Computed values

A15 V3Ge (No. 223), Ge-site Mo (Mo_{Ge}), 1 out of 8
functional: r2SCAN
DOS within ~0.4 eV of E_F: 1.060 states/eV per atom

MgV2O4 (No. 141)
functional: PBEsol
remark: not the ground state
DOS within ~0.4 eV of E_F: 0.646 states/eV per atom
near-E_F spin polarization: 72.79 %
maximum local spin moment: 1.497 Bohr magnetons
measured: ordered moment = 0.7 μB (for V, neutron diffraction)

RhCo6Pd (No. 38)
functional: PBEsol
DOS within ~0.4 eV of E_F: 0.974 states/eV per atom
near-E_F spin polarization: -34.27 %
maximum local spin moment: 1.722 Bohr magnetons

Hf4GaAsN2 (No. 187)
functional: PBEsol
DOS within ~0.4 eV of E_F: 0.302 states/eV per atom

Y6PdBi2 (No. 157), neutral vacant Bi site (VBi), calculated in a cell of 27 atoms
functional: HISS
DOS within ~0.4 eV of E_F: 0.898 states/eV per atom

MgY3Ag4 (No. 123)
functional: PBEsol
DOS within ~0.4 eV of E_F: 0.743 states/eV per atom

La2Rh3CuAl4 (P-4m2), Mn substituting for Cu, 1 in 4
functional: HSE06
DOS within ~0.4 eV of E_F: 0.587 states/eV per atom
near-E_F spin polarization: -1.27 %
total magnetization of the cell: 3.129 Bohr magnetons
maximum local spin moment: 4.204 Bohr magnetons

Sc3Cu2Ga3 (No. 63), Ga-site Sn (SnGa) (10-fold site), 1 out of 18
functional: HSE06
DOS within ~0.4 eV of E_F: 0.407 states/eV per atom

NiAlS2 (I-42d), Pt substituting for Ni, 10% Pt
functional: LDA
DOS within ~0.4 eV of E_F: 0.657 states/eV per atom
near-E_F spin polarization: -42.26 %
total magnetization of the cell: 9.051 Bohr magnetons
maximum local spin moment: 0.775 Bohr magnetons

MgNiSi3 (No. 107), neutral Si on the Mg site (SiMg), calculated in a cell of 25 atoms
functional: PBEsol
DOS within ~0.4 eV of E_F: 0.319 states/eV per atom

Sc5Te8 (No. 12), neutral vacant Sc site (VSc) (site 1 of 3), calculated in a cell of 26 atoms
functional: PBEsol
DOS within ~0.4 eV of E_F: 0.505 states/eV per atom

YbH2O2Cl (No. 11), Yb-site Hf (HfYb), 8.33% Hf substitution
functional: PBEsol
DOS within ~0.4 eV of E_F: 2.490 states/eV per atom

SrPdRhGe2 (No. 129)
functional: HSEsol
DOS within ~0.4 eV of E_F: 0.338 states/eV per atom

ZnGa3Al12 (No. 123)
functional: r2SCAN+SOC
remark: doubtful
DOS within ~0.4 eV of E_F: 0.397 states/eV per atom

TiGaAl (No. 141), neutral Ti on the Al site (TiAl), calculated in a cell of 24 atoms
functional: HSE06
DOS within ~0.4 eV of E_F: 0.380 states/eV per atom

A15 niobium-germanium
functional: WC
DOS within ~0.4 eV of E_F: 1.117 states/eV per atom

La2Rh4AgAs3 (No. 21), Rh-site Cu (CuRh) (site 2 of 3), 1 out of 12
functional: r2SCAN
DOS within ~0.4 eV of E_F: 0.528 states/eV per atom

BaIrGa6 (No. 123)
functional: LDA
DOS within ~0.4 eV of E_F: 0.389 states/eV per atom

SrPdAg (No. 74)
functional: AM05
DOS within ~0.4 eV of E_F: 0.331 states/eV per atom

Fe6Co2PtNi (No. 99), Fe-site Al (AlFe) (next to 8 Fe), 3.33% Al substitution
functional: optPBE-vdW
DOS within ~0.4 eV of E_F: 0.918 states/eV per atom
near-E_F spin polarization: -49.77 %
total magnetization of the cell: 97.38 Bohr magnetons
maximum local spin moment: 2.801 Bohr magnetons

Hf3Ta2C5 (C2/m), neutral C vacancy (site 2 of 3), 30-atom cell
functional: r2SCAN
DOS within ~0.4 eV of E_F: 0.231 states/eV per atom

VHfTaC3 (No. 156)
functional: TM
DOS within ~0.4 eV of E_F: 0.365 states/eV per atom

TaIrAl (No. 189), Ir-site Mn (MnIr) (next to 6 Al, 2 Ir and 3 Ta), 1 out of 9
functional: HSE06
DOS within ~0.4 eV of E_F: 0.251 states/eV per atom

Sc8C3O (No. 166), Sc-site Ta (TaSc) (next to 3 C), 1 out of 16
functional: r2SCAN
DOS within ~0.4 eV of E_F: 0.598 states/eV per atom

NiSi (Pmmn), Bi substituting for Si, 1 in 16
functional: AM05
DOS within ~0.4 eV of E_F: 0.358 states/eV per atom

Ta6W6S12SbTe11 (No. 157)
functional: r2SCAN+D3(BJ)
DOS within ~0.4 eV of E_F: 0.478 states/eV per atom

YAlGe (No. 139)
functional: LDA
DOS within ~0.4 eV of E_F: 0.440 states/eV per atom

Sc3Ti5N8 (No. 166)
functional: r2SCAN
DOS within ~0.4 eV of E_F: 0.344 states/eV per atom

CaAuZn2Ga (No. 42)
functional: vdW-DF3-opt1
DOS within ~0.4 eV of E_F: 0.447 states/eV per atom

Sc4SbTeSeS (P2/m)
functional: r2SCAN-L
DOS within ~0.4 eV of E_F: 0.524 states/eV per atom
E_mix (ref. Sc4SbTeSe2 and Sc4SbTeS2, both P2/m): -7.200 meV atom⁻¹

Ba4MgAgSn4 (Cm)
functional: OFR2
DOS within ~0.4 eV of E_F: 0.480 states/eV per atom

Ca2Pd3Si (No. 166), Si-site As (AsSi), 1 out of 4
functional: r2SCAN
DOS within ~0.4 eV of E_F: 0.363 states/eV per atom